## B2 Hg1 O6 Ti1 [#148]
GW (G0W0@PBEsol) results
calculated band gap: 3.85 eV

## Hf1 N1 Zr1 [#65]
MACE-MPA-0 (machine-learned potential) results
volume: 15.9 Å³ per atom

## Al2 Nb1 Ni1 [#119], -1.5% biaxial strain in the (001) plane
r2SCAN results
volume: 14.4 Å³ per atom

## SiO2 (silicon dioxide) [#12]
PBE results
calculated smallest direct gap: 5.859 eV
experiment: SiO2 (P42/mnm): optical gap = 8.75 eV (single crystal, 290 K, optical absorption threshold)

## CdAs2O6 (cadmium metaarsenate) [#162]
PBE results
shear modulus (Hill average): 58.61 GPa
Young's modulus (Hill average): 152.7 GPa
elastic constant C11: 297.3 GPa
elastic constant C12: 127.1 GPa
elastic constant C13: 62.49 GPa

## ordered AlSe0.5S0.5, nanosheet
r2SCAN results
electron affinity: 3.86 eV

## Hf1 S1 Se1 [#12]
PBE+D3(BJ) results
density: 6.981 g/cm³
mean distance to the nearest neighbour: 2.573 Å
lattice constant b: 3.660 Å
lattice constant c: 6.321 Å
β of the conventional cell: 117.2 °
mean distance from the Hf site to its 6 nearest neighbours: 2.601 Å

## B2 C2 In1 Li1 [#44]
PET-OMAD-S (machine-learned potential) results
volume: 11.7 Å³ per atom

## Ge1 O8 Zr3 [#71]
WC results
calculated band gap: 1.97 eV

## C1 Co2 Fe1 Sn1 [#123]
MACE-MPA-0 (machine-learned potential) results
shear modulus (Hill average): 94.12 GPa
Young's modulus (Hill average): 247.1 GPa
elastic constant C11: 391.5 GPa
elastic constant C12: 130.4 GPa
elastic constant C13: 136.0 GPa
elastic constant C33: 390.8 GPa

## Ag2S (silver(I) sulfide) [#63], +2.4% biaxial strain in the (100) plane
PBEsol results
longest distance from Ag to its first shell of neighbours: 2.618 Å
strain normal to the (100) plane: -1.700 %

## As6 B5 Ga1 [#25]
HSE06@PBE results
calculated smallest direct gap: 1.147 eV

## Cd3 Na2 Te4 [#215]
revPBE results
volume: 36.7 Å³ per atom

## Pb1 Si1 Sn2 [#25], -1.5% biaxial strain in the (001) plane
LDA (VWN) results
mean Fermi velocity: 5.953 10⁵ m/s

## Sn2SSe3 [C2/m], +2% biaxial strain in the (100) plane
SevenNet-0+D3(BJ) (machine-learned potential) results
energy relative to the unstrained cell: 5.728 meV/atom
mean in-plane stress, positive in tension: 1.845 GPa

## La2LuAl3O9 [Cmmm], at 6 GPa
r2SCAN results
lattice constant a: 5.253 Å
lattice constant b: 15.73 Å
lattice constant c: 3.708 Å
density: 7.345 g/cm³
mean distance to the nearest neighbour: 1.998 Å